* TiAl₃Co₂Cu₄ in #38: r²SCAN volume 12.2 Å³ per atom
* VPt in #123: MACE-MPA-0 (machine-learned potential) volume 14.3 Å³ per atom [experiment: volume = 14.08 Å³/atom (diffraction)]